{"compound": "lithium tetrachloroaluminate (LiAlCl4)", "system": "2D sheet", "method": "GGA-PBEsol", "average two-dimensional elastic modulus E_2D [N/m]": 33.84}
{"compound": "MnFe2Ni9", "space_group": "Cmmm", "system": "+1.6% biaxial strain in the (001) plane", "method": "MEAM (force field)", "strain energy per atom [meV per atom]": 4.303, "average in-plane stress (σ_xx + σ_yy)/2 (tensile > 0) [GPa]": 3.755}
{"compound": "ordered BiSbSe0.5Te2.5", "space_group": "Cm", "method": "PBE+D3(BJ)", "calculated density [g/cm³]": 7.193, "average nearest-neighbour interatomic distance [Å]": 2.996, "unit-cell parameter a [Å]": 20.12, "lattice constant b [Å]": 4.287, "c lattice constant [Å]": 7.432, "cell angle beta (conventional cell) [°]": 96.80}
{"compound": "gallium phosphate (GaPO4)", "space_group": "I-4", "system": "ε = +3.6% along [110], all other strain components zero", "method": "rSCAN", "m_e* [m_0]": 0.56}
{"compound": "PZO (PbZrO3)", "space_group": "Pm-3m", "system": "P = 5 GPa", "method": "HSE06@PBE", "calculated E_g (direct) [eV]": 3.485}
{"compound": "VTi3Si2Ge2", "space_group": "Pm", "system": "under biaxial strain of +1.2% in the (010) plane", "method": "r²SCAN", "unit-cell parameter a [Å]": 5.044, "lattice constant b [Å]": 3.625, "c lattice constant [Å]": 6.625, "calculated density [g/cm³]": 5.428, "average nearest-neighbour interatomic distance [Å]": 2.502, "shortest Ge–X distance (X in the first shell) [Å]": 2.540}
{"compound": "tantalum nitride (TaN)", "space_group": "I41md", "system": "under biaxial strain of +1% in the (001) plane", "method": "AM05", "calculated E_g [eV]": 0.59, "observed": "unstrained TaN (ε, hexagonal, P-62m): band gap = 0 eV (a metal, no gap)"}
{"compound": "cerium vanadate (CeVO4)", "space_group": "I41/amd", "system": "under biaxial strain of -1.6% in the (100) plane", "method": "GGA-PBE", "c lattice constant [Å]": 6.372, "calculated density [g/cm³]": 4.931, "average nearest-neighbour interatomic distance [Å]": 1.835, "shortest Ce–X distance (X in the first shell) [Å]": 2.352, "first-shell Ce bond distance (max.) [Å]": 2.493, "perpendicular strain ε_⊥ along the (100) normal [%]": 0.860, "observed": "unstrained CeVO4 (I41/amd): a = 7.399, c = 6.496 Å (300 K, powder XRD); unstrained CeVO4 (wakefieldite, zircon type, I41/amd): density = 4.8 g/cm³ (calculated from X-ray cell, natural mineral with small Pb content)"}
{"compound": "Nb2CSi", "space_group": "Pmmn", "method": "MACE-MPA-0 (machine-learned potential)", "wavenumber of the lowest-lying optical phonon at the Brillouin zone centre (negative if imaginary) [1/cm]": -95.83}
{"compound": "WMoS3Se", "space_group": "P3m1", "method": "PBE+D3(BJ)", "volume [Å^3/atom]": 17.9}
{"compound": "In2Al4Sb3As3", "space_group": "Cm", "method": "MACE-MPA-0 (machine-learned potential)", "G_H [GPa]": 24.27, "polycrystalline Young's modulus (Hill) [GPa]": 63.33, "Poisson's ratio (Hill)": 0.304, "calculated Vickers hardness (empirical relation) [GPa]": 3.665, "longitudinal acoustic velocity (polycrystalline average) [km s⁻¹]": 4.357, "polycrystalline shear wave velocity [km s⁻¹]": 2.310}
{"compound": "2H-tin disulfide", "space_group": "P-3m1", "system": "under biaxial strain of +3% in the (0001) plane", "method": "GW (G0W0@PBE)", "calculated E_g (direct) [eV]": 1.718, "observed": "unstrained SnS2 (CdI2 type (C6), P-3m1): smallest direct gap = 2.88 eV (direct transition, optical absorption)"}
{"compound": "BaSrZrSnO6", "space_group": "F-43m", "method": "r²SCAN", "calculated E_g [eV]": 5.04}
{"compound": "CuIn", "space_group": "Imma", "system": "at the lattice parameters of AuIn", "method": "GGA-PBEsol", "mean density of states in a window of roughly ±0.2 eV centred on E_F [states/eV per atom]": 0.354, "Fermi-surface average of v_F [10⁵ m/s]": 9.558}
{"compound": "ZnBi", "space_group": "Pbca", "system": "under biaxial strain of +3% in the (001) plane", "method": "GGA-PBEsol", "first-shell Bi bond distance (max.) [Å]": 3.037, "perpendicular strain ε_⊥ along the (001) normal [%]": -2.959}
{"compound": "aluminum niobate (AlNbO4)", "space_group": "Pmma", "method": "MACE-MPA-0 (machine-learned potential)", "bulk elastic modulus [GPa]": 47}